We ran DFT-PBE on BiLiO$_2$ [#166] and found that its mass density is 7.457 g/cc, its ⟨d$_{NN}$⟩ is 2.389 Å, its a-axis lattice constant is 3.470 Å, its length of lattice vector c is 15.88 Å and its average distance from the Bi site to its 6 nearest neighbors is 2.426 Å. We ran PBE+D3(BJ) on ordered HfS$_{0.6}$Se$_{1.4}$ [#8] and found that its cell volume per atom is 24 A^3/atom. When La$_4$Se$_3$S$_2$O$_2$ [#38] is calculated with MACE-MPA-0 (machine-learned potential), the frequency of the lowest Γ-point optical mode (negative values denote imaginary frequencies) is -115.4 cm⁻¹. When VNbO$_5$ [#8] (-3.6% biaxial strain in (001), no Poisson relaxation) is calculated with DFT-PBE, the harmonic mean of the directional hole effective masses is 1.946 m₀. When BaSrTiPbO6 [Pmm2] (+2.4% biaxial strain in the (001) plane) is calculated with TPSS, the effective mass of electrons is 0.45 m₀. We ran DFT-PBE on ScFe6Al6 [Immm] and found that its cell volume per atom is 14 A^3/atom. We ran DFT-PBEsol on HfZrSi2O8 [I-4] (+2% uniaxial strain along [001], other dimensions held) and found that its harmonic mean of the directional hole effective masses is 1.521 m₀, its strain energy per atom is 3.723 meV atom⁻¹ and its uniaxial stress (+ tensile, − compressive) is 6.320 GPa. When theta-TaN (12 GPa) is calculated with DFT (r2SCAN), the calculated bandgap is 0.0 eV. Experiment gives TaN (ε, hexagonal, P-62m) at ambient pressure a band gap of 0 eV (a metal, no gap). We ran GFN1-xTB (tight binding) on Ga2AlP2As [P3m1] and found that its K$_0$ is 60 GPa. We ran GFN1-xTB (tight binding) on 3R-MoSSe [#160] (remark: doubtful: it relaxed to a cell whose proportions differ from the given one's by over 8%) and found that its cell volume per atom is 19 A^3/atom. When CaC2-type BaO$_2$ is calculated with PBE+D3(BJ), the frequency of the lowest Γ-point optical mode (negative values denote imaginary frequencies) is 152.7 cm⁻¹, the average high-frequency dielectric constant is 3.555, the polarization-averaged long-wavelength refractive index is 1.885 and the n$_e$ − n$_o$ is 0.060. In the lab, BaO2 (I4/mmm) shows a refractive index of 1.85 (at 589 nm, greatest principal value). When PbGe15 [P3m1] is calculated with DFT (r2SCAN), the cell volume per atom is 24 A^3/atom. We ran DFT-PBEsol on AlTi$_3$C$_2$ [#194] (ε$_{biax}$ = +0.5% in the (0001) plane) and found that its a-axis lattice constant is 3.067 Å, its length of lattice vector c is 18.46 Å, its mass density is 4.298 g/cc, its ⟨d$_{NN}$⟩ is 2.221 Å, its shortest C–neighbor distance in the first coordination shell is 2.065 Å and its longest center-to-vertex distance in the C coordination polyhedron is 2.184 Å. In the lab, unstrained AlTi3C2 (P63/mmc) shows a = 3.06, c = 18.66 Å (powder, X-ray diffraction). In the lab, unstrained AlTi3C2 (hexagonal MAX phase, P63/mmc) shows a density of 4.25 g/cm³ (theoretical density). We ran HSE06@PBE on a 2D slab of InSbSe$_3$ (cell parameters taken from BiSbSe$_3$) and found that its calculated bandgap is 1.1 eV. We ran DFT-PBE on AlScBi$_2$O$_6$ [#123] (8 GPa) and found that its a-axis lattice constant is 3.904 Å, its length of lattice vector c is 7.669 Å, its mass density is 8.322 g/cc, its ⟨d$_{NN}$⟩ is 2.053 Å and its average distance from the Sc site to its 6 nearest neighbors is 1.981 Å. When CuEuP [#194] is calculated with SevenNet-l3i5 (machine-learned potential), the cell volume per atom is 20 A^3/atom. We ran MACE-MPA-0 (machine-learned potential) on V$_2$SiN$_2$S$_2$ [#187] (ε$_{biax}$ = -0.8% in the (0001) plane) (remark: without LO-TO splitting) and found that its highest-frequency Γ mode without LO–TO splitting is 701 cm⁻¹. We ran DFT-PBEsol on ordered CdS$_{0.6}$Se$_{0.4}$ [#160] (ε$_{biax}$ = +1% in the (0001) plane) and found that its harmonic mean of the directional hole effective masses is 0.213 m₀, its strain energy per atom is 1.251 meV atom⁻¹ and its average of the two in-plane principal stresses (tension taken as positive) is 0.925 GPa. When ordered Hf$_{0.5}$Zr$_{0.5}$S$_2$ [#12] (ε$_{biax}$ = +1% in the (100) plane) is calculated with PBE+D3(BJ), the longest center-to-vertex distance in the Hf coordination polyhedron is 2.546 Å and the relative change in the (100) interplanar spacing is -0.406 %. We ran PBE+U on WGd$_3$B$_6$Si [#63] and found that its maximum local spin moment is 6.940 Bohr magnetons. We ran WC on GeSSe [P3m1] and found that its density of states N(E) averaged over approximately E$_F$ ± 0.2 eV is 0.222 states/eV per atom. When AlBiTiScO$_6$ [#146] (ε$_{biax}$ = -1.6% in the (0001) plane) is calculated with DFT-PBEsol, the cell volume per atom is 11 A^3/atom. We ran DFT-PBEsol on 27R-SiC [R3m] (+2% uniaxial strain along [1-100], other dimensions held) and found that its effective mass of electrons is 0.39 m₀. Experimentally, unstrained SiC (alpha, wurtzite, P63mc) has an electron mass of 0.6 m_e (300 K). We ran DFT-PBEsol on GaCoNa$_2$O$_4$ [#12] (uniaxial strain ∥ [010]: +0.8%) and found that its longest center-to-vertex distance in the Ga coordination polyhedron is 2.012 Å and its average lateral strain is -0.175 %. When ilmenite TiNiO$_3$ (uniaxial strain ∥ [1$\bar{1}$00]: -1.2%) is calculated with DFT-PBE, the a-axis lattice constant is 5.026 Å, the length of lattice vector c is 13.87 Å, the mass density is 5.033 g/cc, the ⟨d$_{NN}$⟩ is 1.913 Å, the shortest Ni–neighbor distance in the first coordination shell is 2.044 Å and the longest center-to-vertex distance in the Ni coordination polyhedron is 2.099 Å. Measurements on unstrained TiNiO3 (R-3) find a density of 5.08 g/cm³. Measurements on unstrained TiNiO3 (R-3) find a = 5.03, c = 13.784 Å (295 K, powder X-ray diffraction). We ran DFT (r2SCAN) on alpha-Zr (uniaxial strain ∥ [11$\bar{2}$0]: -1%) and found that its cell volume per atom is 23 A^3/atom. Experiment gives unstrained Zr (P63/mmc) a volume of 23.28 Å³/atom (diffraction). When ordered W$_{0.25}$Mo$_{0.75}$S$_2$ [#44] is calculated with GFN1-xTB (tight binding) (remark: doubtful: it relaxed to a cell whose proportions differ from the given one's by over 8%), the effective mass of electrons is 0.83 m₀. We ran DFT-PBEsol on ordered Mg$_{0.5}$Zn$_{0.5}$F$_2$ [#65] and found that its calculated bandgap is 4.7 eV. When SrBiFeMnO6 [R3] is calculated with DFT-PBE, the net magnetization is 0.8 μB/atom. We ran DFT (r2SCAN) on ordered Si$_{0.5}$Ge$_{2.5}$Sb$_4$ [#6] (remark: doubtful: it includes the strain energy of another functional's geometry) and found that its heat of formation is 0.3 eV per atom. When Cd$_3$Se$_2$Te [#36] is calculated with SevenNet-l3i5+D3(BJ) (machine-learned potential), the cell volume per atom is 31 A^3/atom. We ran DFT-PBE on Lu2V3Ge4 [P21/c] and found that its maximum local spin moment is 0.000 Bohr magnetons.